Simulation summary

GaAuNi2 (space group #51) was studied in TM, where its density of states within about 0.2 eV of the Fermi level equals 0.535 states/eV per atom.

the (100) IrFeYSi2 surface (space group #119) (6.0 Å film) was studied in DFT-r2SCAN, where its net moment equals 0.54 μB/atom.

Within DFT-HSE06, Cu2Ti (space group #63) (remark: doubtful: it includes the strain energy of another functional's geometry) is found to have an energy of formation of -0.06 eV/atom.

A sheet of Ta2Mo3S10 was studied in DFT-r2SCAN, where its lattice constant a equals 3.264 Å, its lattice constant b equals 28.25 Å and its height between the outermost atoms equals 3.103 Å.

Within DFT-r2SCAN, Sr2AlIn (space group Cm) (remark: doubtful: the cell and its end members may not have kept one structure) is found to have an energy of mixing from SrAl and SrIn in the R-3m structure of 15.95 meV/atom.

Within DFT-HSE06, a neutral vacant Rb site (VRb) in Rb2AsOF5 (space group #107) (36-atom cell) is found to have a computed widest gap near the Fermi level of 4.839 eV, a computed gap between filled and empty levels of 0.076 eV, a net spin moment of the cell of 1 μB and a largest spin moment on one atom of 0.388 μB.

BaAl2O4 (space group P21/m) was studied in DFT-PBEsol, where its volume equals 11.9 Å³/atom. Experimentally, BaAl2O4 (P6322) has a volume of 14.82 Å³/atom (diffraction).

Pb substituting for Mo in MoN (space group P3m1) (1 in 18) was studied in DFT-r2SCAN, where its substitution energy equals 4.55 eV.

Within DFT-r2SCAN, the (110) RhMnHf2 surface (space group #123) (8.9 Å film) (remark: doubtful) is found to have a surface energy of 2.02 J/m2.

A two-dimensional (2D) nanosheet of MoNbSe3Te (space group #31) (1 layer) was studied in MS-PBEl, where its computed band gap equals 0.00 eV.

Within DFT-r2SCAN, the (11-20) Cd5SSeTe3 surface (space group #160) (4.4 Å film) is found to have an electron affinity of 3.43 eV.

Within DFT-PBEsol, the (101) SnAu4Y surface (space group #123) (13.5 Å film) is found to have a surface energy of 1.16 J/m2.

Zn at the Ga position (ZnGa) in Ga2InBa5 (space group #69) (1 in 8) was studied in DFT-PBEsol, where its density of states within about 0.4 eV of the Fermi level equals 1.209 states/eV per atom.

the (010) KGeF3 surface (space group #11) (11.2 Å film) was studied in SOGGA, where its computed band gap equals 4.31 eV.

Within DFT-PBEsol, the (010) SrCO3 surface (space group #11) (5.1 Å film) is found to have a computed smallest direct gap of 4.311 eV.

Within rMS-RPBEl, neutral antisite Hf on the Au sublattice (HfAu) in SnAuHf4N2 (space group #187) (32-atom cell) is found to have a density of states within about 0.4 eV of the Fermi level of 0.432 states/eV per atom.

A neutral Ca-on-Ga antisite in Ca5InGa2 (space group Fmmm) (32-atom cell, from the pure elements) was studied in DFT-r2SCAN, where its defect formation energy equals 2.09 eV.

The (10-10) surface of Zr6VGa2 (space group P-62m) (19.6 Å film) was studied in vdW-DF3-opt2 (remark: doubtful: it includes the strain energy of another functional's geometry), where its surface energy equals 1.85 J/m2.

Within DFT-PBEsol, Pt at the Bi position (PtBi) in rhombohedral TaBiBa2O6 (1 in 4) (remark: doubtful) is found to have a net spin moment of the cell of 0.407 μB and a largest spin moment on one atom of 0.256 μB.

Mn substituting for Ge in NbGe2 (space group P3212) (1 in 18) was studied in DFT-r2SCAN, where its lattice constant a equals 4.971 Å, its lattice constant c equals 6.811 Å, its mean distance from the doped site to its 10 nearest neighbours equals 2.791 Å and its change in volume per atom equals 0.101 %.

Within PET-OMat-S (machine-learned potential), a sheet of InSnSe3 (space group P-31m) (1 layer) (remark: doubtful: it includes the strain energy of another functional's geometry) is found to have an energy of formation of -0.36 eV/atom.

La5NS4 (space group #166) was studied in DFT-r2SCAN, where its volume equals 24.0 Å³/atom.

Cs2K2ZnBi2 (space group R-3m) was studied in DFT (LDA), where its energy of formation equals -0.39 eV/atom.

Within PET-OMat-S (machine-learned potential), Mn3N2 (space group #167) is found to have a volume of 9.2 Å³/atom.